N incorporated on the S sublattice in NiAs-type NbS (site fraction 1/18) was studied in rev-vdW-DF2 (remark: doubtful: it includes the strain energy of another functional's geometry), where its energy of substitution equals 0.87 eV.
Within rVV10, Ir incorporated on the Pt sublattice in 1T-PtSe2 (P-3m1) (site fraction 1/18) is found to have a N(E) within ~0.4 eV of EF of 0.264 states/eV per atom.
The (11-20) facet of Al1 Cu4 Ni2 (R3m) (6.4 Å slab) was studied in DFT-PBEsol, where its net spin moment equals 0.07 μ_B/atom.
Ga incorporated on the Al sublattice in ordered Hf0.5Ti0.5Al2 (F-43m) (site fraction 1/32) was studied in SCAN+rVV10 (remark: doubtful: it includes the strain energy of another functional's geometry), where its energy of substitution equals -0.23 eV.
A neutral Fe-on-Co antisite (site 2 of 3) in FeCo5Ni12 (Cmmm) (36-atom cell, from the pure elements) was studied in DFT-PBEsol, where its energy of formation equals -0.22 eV.
Within DFT-HSE06, Ba1 O3 Pt1 (P6_3mc) is found to have a computed band gap Eg of 3.76 eV.
Within r²SCAN+rVV10, the (110) facet of Ni1 Ru1 Sc2 (Fm-3m) (8.9 Å slab) is found to have an E_surf of 2.10 J/m².
Within DFT-PBEsol, a neutral vacancy on the Pd sublattice in Ba1 Mg4 Pd1 (Pmma) (24-atom supercell, elemental reference states) is found to have an energy of formation of 2.00 eV.
Be1 S2 Se2 Zn3 (R3m) was studied in r²SCAN+D3(BJ)-ATM, where its CBM effective mass equals 0.20 m₀.
Within r²SCAN+D3(BJ), a neutral Se interstitial in Ta3MoS6Se2 (Imm2) (24-atom cell) is found to have a largest atomic shift in the host crystal of 0.233 Å.
The (10-11) surface of Li2CaAg2As2 (R-3m) (11.2 Å film) was studied in DFT-r2SCAN, where its CBM depth below vacuum equals 3.23 eV.
Within DFT-HSE06, the (010) facet of Li3 Ni2 O6 Sb1 (C2/m) (13.4 Å slab) is found to have a maximum spin magnetic moment on a single atom of 1.729 μB.
A neutral vacancy on the Ba sublattice (14-fold site) in Au1 Ba3 (Cmcm) (24-atom simulation cell, Au-rich chemical potentials) was studied in PET-OMat-S (machine-learned potential), where its energy of formation equals 0.44 eV.
Within DFT-r2SCAN, Ga incorporated on the Mg sublattice in cubic Mg2Ge (site fraction 1/16) is found to have a lattice constant a of 6.342 Å, a ⟨dNN⟩ (dopant site, 4-fold coordination) of 2.721 Å and a lattice volume change on a per-atom basis of -0.540 %.
In the lab, undoped Nb1 O4 Sc1 (monoclinic wolframite-type, P2/c) shows a band gap of 4.8 eV (powder, UV-vis diffuse reflectance). Hf incorporated on the Nb sublattice in Nb1 O4 Sc1 (Pnc2) (site fraction 1/4) was studied in DFT-HSE06, where its computed widest DOS gap near the Fermi level EF equals 4.106 eV, its computed E_gap (HOMO-LUMO) equals 0.225 eV, its M_tot per cell equals 1 μB and its maximum spin magnetic moment on a single atom equals 0.369 μB.
Sb incorporated on the Cd sublattice in Ag2 Cd1 Se4 Si1 (I-42m) (site fraction 1/4) was studied in DFT-PBEsol (remark: doubtful: it includes the strain energy of another functional's geometry), where its energy of substitution equals 1.86 eV.
A neutral vacancy on the Se sublattice (site 5 of 5) in S2 Se5 Zn7 (Cm) (supercell of 42 atoms) was studied in B3LYP, where its computed widest DOS gap near the Fermi level EF equals 2.693 eV and its computed E_gap (HOMO-LUMO) equals 2.693 eV.
A sheet of W2S3Te (C2/m) (3 layers) was studied in HISS, where its computed Eg (direct) equals 1.949 eV and its hole effective mass mh* harmonically averaged over directions equals 0.643 m₀.
Within MACE-MPA-0 (machine-learned potential), Au5 V1 (P2/m) is found to have a bulk elastic modulus of 128 GPa.
Within DFT-r2SCAN, Cu1 Hf4 Rh1 (P4/mmm) is found to have a volume per atom of 18.6 Å³ per atom.
Within DFT-HSE06, the (11-20) facet of Cd1 Cl6 K1 Sb1 (P312) (10.3 Å slab) is found to have a computed Eg (direct) of 4.373 eV.
Within r²SCAN+D3(BJ)+SOC, the (11-20) facet of Ba1 Br6 Ca2 (P-31m) (11.0 Å slab) is found to have a CBM depth below vacuum of 2.24 eV.
Pb incorporated on the In sublattice (site 3 of 4) in In4 N8 Sc1 Y3 (Cm) (site fraction 1/8) was studied in MS-B86bl (remark: doubtful: it includes the strain energy of another functional's geometry), where its energy of substitution equals 1.83 eV.
Within DFT (LDA), Na3BaCa2Sb2Bi (Amm2) (remark: doubtful: it includes the strain energy of another functional's geometry) is found to have a mixing energy relative to Na3Ba3Sb2Bi and Na3Ca3Sb2Bi in the P-62m structure of 5.347 meV atom⁻¹.
A nanosheet of ordered MoSe1.8Te0.2 (Cm) (thickness 1 layer) was studied in rev-vdW-DF2 (remark: doubtful), where its ionization potential (IP) equals 5.57 eV.
The (001) facet of K2 Na1 Nb1 Se4 (I-42m) (10.9 Å slab) was studied in DFT (LDA), where its CBM depth below vacuum equals 4.08 eV.
MgCdZn2Te4 (R3m) was studied in DFT-HSE06, where its volume per atom equals 31.7 Å³ per atom.
As incorporated on the S sublattice (site 2 of 2) in Mo4 S2 Se1 Te5 (P3m1) (site fraction 1/6) was studied in PET-MAD-S 1.6 (machine-learned potential) (remark: doubtful: it includes the strain energy of another functional's geometry), where its energy of substitution equals 1.08 eV.
Al1 Ti5 Zn4 (P4/mmm) was studied in DFT-PBEsol, where its lattice constant a equals 2.799 Å, its unit-cell parameter c equals 19.15 Å, its crystallographic density Dx equals 5.842 g cm⁻³, its nearest-neighbor distance averaged over all atoms equals 2.749 Å and its minimum interatomic distance equals 2.740 Å.
Nb2Sn3S10 (C2/m) was studied in rev-vdW-DF2, where its hole effective mass mh* harmonically averaged over directions equals 0.742 m₀.
A (11-20)-oriented slab of Ni1 Pd1 (ca. 8 Å thick, outermost palladium exchanged for ruthenium) was studied in DFT-r2SCAN (remark: doubtful: this method may have relaxed the cell to another structure than the given one), where its E_vac − EF equals 4.09 eV.
Within r²SCAN+D3(BJ)-ATM+SOC, Ga2 Pt2 Sc1 Zn2 (R-3m) is found to have a N(E) within ~0.4 eV of EF of 0.391 states/eV per atom.